First-principles data

## La2InFeO6 (R-3)
DFT-PBEsol results
remark: not the ground state; doubtful
electron effective mass: 3.65 m₀

## Ca1 Se3 Zn2 (#156)
DFT-PBEsol results
remark: doubtful: the cell is unstable against strain in DFT
stiffness matrix element C11: 67.96 GPa
stiffness matrix element C12: 40.96 GPa
stiffness matrix element C13: 33.03 GPa
stiffness matrix element C33: 100.7 GPa
stiffness matrix element C44: -27.68 GPa

## Be1 Cd2 Se4 Zn1 (#160)
DFT-PBEsol results
calculated band gap E$_{g}$: 0.90 eV

## Hg1 O1 (#160)
DFT-PBEsol results
lowest optical phonon frequency at Γ (imaginary shown as negative): 16.53 cm^-1

## B1 Br3 (#176), P = 1 GPa
rVV10 results
lowest optical phonon frequency at Γ (imaginary shown as negative): 39.57 cm^-1

## Ir1 Rh1 (#141)
PET-OMat-S (machine-learned potential) results
volume per atom: 14.2 Å³/atom

## Nb3 Pd8 Ti1 (#71)
r²SCAN+SOC results
density of states within about 0.4 eV of the Fermi energy: 0.525 states/eV per atom

## B3 In1 N3 P1 (#160)
DFT-HSE06 results
lowest optical phonon frequency at Γ (imaginary shown as negative): 101.6 cm^-1

## Mg3 Ni4 Pd2 Sb3 (#44)
MACE-MPA-0 (machine-learned potential) results
K$_{0}$: 106 GPa

## Ca1 N2 Sn1 (#122)
SCAN results
calculated band gap E$_{g}$: 1.67 eV
observed: Ca1 N2 Sn1 (R-3m): band gap = 2.3 eV (UV-vis diffuse reflectance)

## MnNbAl (P63/mmc)
DFT-HSE06 results
θ$_{D}$ from the mean sound velocity: 453.4 K

## Ga1 Rh1 Sr1 (#129), biaxially strained by -0.75% in the (001) plane
DFT-r2SCAN results
remark: without LO-TO splitting
highest-frequency Γ mode without LO–TO splitting: 234 cm^-1

## Mo2 Ru1 Ti1 (#216), P = 9 GPa
MS2 results
volume per atom: 14.5 Å³/atom

## I1 In1 O6 Sr1 (#149), same cell size and shape as RaInO$_{6}$I
DFT-PBEsol results
calculated band gap E$_{g}$: 1.96 eV

## normal spinel MgAl$_{2}$O$_{4}$
DFT-HSE06 results
calculated band gap E$_{g}$: 7.21 eV

## In1 La1 Se2 (#160)
DFT-PBEsol results
calculated band gap E$_{g}$: 0.95 eV